* ZnHg₂Cd₂S₅ (space group No. 119): PBEsol atomic volume 23.7 A^3/atom
* Ga₃Pd₂ (space group No. 164), same cell size and shape as Pd₂Al₃: PBEsol softest optical mode frequency at q = 0 (negative if unstable) 102.0 cm^-1
* InGaSb2 (space group P3m1): PBEsol compression modulus 46 GPa
* Al₄NSb₃ (space group No. 121), [110] axis strained by +4.5%, remaining dimensions unchanged: PBEsol softest optical mode frequency at q = 0 (negative if unstable) 78.98 cm^-1
* Ca2YCu3 (space group P4/mmm): r2SCAN E_f -0.08 eV atom⁻¹
* Ag₂Ru₄MoW (space group No. 38): PET-OMAD-S (machine-learned potential) atomic volume 14.5 A^3/atom
* SnCdAgNaS₄ (space group No. 82): vdW-DF3-opt2 electron effective mass 0.17 m_0
* tellurium (Te) (space group No. 152): LDA theoretical smallest direct gap 0.280 eV [experimental value: band gap 0.33 eV (bulk)]
* Au2HgSnS3Te (space group Cm): BEEF-vdW DOS within ~0.2 eV of EF 0.108 states/eV per atom
* NbMoGe4 (space group C2/m): PBEsol DOS within ~0.2 eV of EF 0.312 states/eV per atom, Hill shear modulus 131.1 GPa, Hill-averaged Young's modulus 311.6 GPa, Poisson's ratio (Hill) 0.189, isotropic aggregate VP 6.294 km/s, aggregate shear-wave velocity VS 3.899 km/s
* In₂AlGaSb₄ (space group No. 8): r2SCAN electron effective mass 0.03 m_0
* SiB6 (space group Pm-3m): r2SCAN atomic volume 10.1 A^3/atom [experimental value: volume 10.06 Å³/atom (diffraction)]
* Al₅In₂P₃As₄ (space group No. 160), ε_[0001] = -3%, uniaxial: r2SCAN+D4 theoretical smallest direct gap 1.994 eV
* w-aluminum nitride, ε_[0001] = +2%, uniaxial: HSE06 theoretical band gap Eg 5.60 eV [experimental value: unstrained AlN (hexagonal, P63mc): band gap 6.0 eV]
* CdCsClBr₂ (space group No. 11): r2SCAN+D3(BJ)-ATM electron effective mass 0.42 m_0
* Ca₄Cl₃FAt₄ (space group No. 121): HSE06+D3 softest optical mode frequency at q = 0 (negative if unstable) -59.82 cm^-1
* MoV₆ (space group No. 148), +1.5% isotropic strain within the (0001) plane: HSE06 DOS within ~0.2 eV of EF 1.032 states/eV per atom, ΔE vs. the undeformed cell 1.309 meV atom⁻¹, avg. in-plane stress (+ = tension) -1.158 GPa
* ZnCd₅TeS₃Se₂ (space group No. 8): r2SCAN atomic volume 26.9 A^3/atom
* Ge₄C (space group No. 160), (0001) in-plane biaxial strain of +3%, no out-of-plane cell relaxation: PBEsol DOS within ~0.2 eV of EF 0.127 states/eV per atom, ΔE vs. the undeformed cell 19.11 meV atom⁻¹, avg. in-plane stress (+ = tension) 5.233 GPa
* Zn₅S₄Te (space group No. 82): r2SCAN E_f -0.88 eV atom⁻¹
* WTi₂ (space group No. 139), -3% isotropic strain within the (001) plane: LDA DOS within ~0.2 eV of EF 1.652 states/eV per atom, average Fermi velocity 2.767 10⁵ m/s
* SnNi (space group No. 194), ε_[0001] = -0.75%, uniaxial: HSE06 (remark: without LO-TO splitting) highest optical phonon frequency at Γ 270 cm^-1
* PtGdMgGe₂ (space group No. 119): r2SCAN softest optical mode frequency at q = 0 (negative if unstable) 73.14 cm^-1
* MgCdTe2 (space group R3m): PBEsol atomic volume 33.8 A^3/atom
* TaCs₃S₂Se₂ (space group No. 42): r2SCAN (remark: without LO-TO splitting) highest optical phonon frequency at Γ 431 cm^-1
* BaSI (space group No. 71): PBEsol atomic volume 37.7 A^3/atom
* CaMg₃ (space group No. 139), same cell size and shape as Mg₃Y: optPBE-vdW DOS within ~0.2 eV of EF 0.660 states/eV per atom
* Al₂CuNiPt₂Ti₂ (space group No. 115), ε_[001] = -1%, uniaxial: r2SCAN atomic volume 14.1 A^3/atom
* Sb₃Se₂ (space group No. 166), -2.4% isotropic strain within the (0001) plane: LDA (remark: without LO-TO splitting) highest optical phonon frequency at Γ 185 cm^-1
* Nb3Mo5 (space group C2): PBEsol room-temperature resistivity 5.1 micro-ohm cm
* PbSiGe₆ (space group No. 82): HSE06 atomic volume 24.4 A^3/atom
* LiSe8 (space group P-1): rVV10 (remark: without LO-TO splitting) highest optical phonon frequency at Γ 349 cm^-1